First-principles data

Mo4Ti3 (No. 139), at 2.5 GPa by vdW-DF2 → density of states within about 0.2 eV of the Fermi level 1.175 states/eV per atom
PdCo5 (No. 164), on the lattice of Ir5Pd by WC → density of states within about 0.2 eV of the Fermi level 1.374 states/eV per atom, spin polarisation near the Fermi level -74.59 %, largest spin moment on one atom 1.979 μB
Sc6GeC (No. 10) by DFT-PBEsol → volume 21.5 Å³ per atom
BaSrAu3 (Amm2), at 2 GPa by MACE-MPA-0 (machine-learned potential) → volume 28.8 Å³ per atom
Cu2MoB4 (No. 71) by PBEsol+DMFT → largest lasting moment of a d shell in the paramagnet 0.195 μB, largest instantaneous moment of a d shell 1.739 μB, mass enhancement of the quasiparticles 1.069
Ta5Ga3 (I4/mcm), -0.8% biaxial strain in the (110) plane by DFT-r2SCAN → strain normal to the (110) plane 0.508 %
Y2WMoSi2C (Cm), -2% uniaxial strain along [001] by DFT-PBEsol → volume 17.0 Å³ per atom
palladium disulfide (No. 58) by TM → volume 17.5 Å³ per atom [observed: PdS2 (Pbca): volume = 18.99 Å³/atom (diffraction)]
Ga2Ir3Nb (No. 123), at 5 GPa by r2SCAN-L → density of states within about 0.2 eV of the Fermi level 0.286 states/eV per atom
3R-CuLaO2, -3% biaxial strain in the (11-20) plane by r2SCAN0 → calculated smallest direct gap 4.882 eV
Cd2Hg4S3Se3 (P3m1), +2.4% biaxial strain in the (0001) plane by DFT-r2SCAN → volume 28.4 Å³ per atom
Sn2Hg3Se2Te3 (C2/m) by DFT-PBEsol → calculated band gap 0.00 eV
Ca2YS3 (P-3m1) by TM → volume 21.9 Å³ per atom
AgKC2 (No. 131) by DFT-HSE06 → calculated smallest direct gap 3.846 eV, median energy of the optical transitions 7.551 eV
C2H6Mg (P21/c) by r2SCAN+D3(BJ) → density 1.212 g/cm³, mean distance to the nearest neighbour 1.211 Å, lattice constant a 3.826 Å, lattice constant b 6.240 Å, β of the conventional cell 120.6 °, mean distance from the Mg site to its 2 nearest neighbours 2.150 Å
MnFe3Si4 (R3) by DFT-r2SCAN (remark: doubtful: it includes the strain energy of another functional's geometry) → formation energy -0.28 eV per atom